DFT results

vdW-DF3-opt2 gives wurtzite InN a volume per atom of 16 Å^3/atom. In the lab, it shows a volume of 15.39 Å³/atom (diffraction).